Calculated properties

Q: What does DFT-PBEsol give for SiC (P3m1) (-2.4% biaxial strain in the (10-10) plane)?
A: The mean atomic volume is 10 Å³ per atom.
As measured, unstrained SiC (R3m) has a volume of 10.35 Å³/atom (diffraction).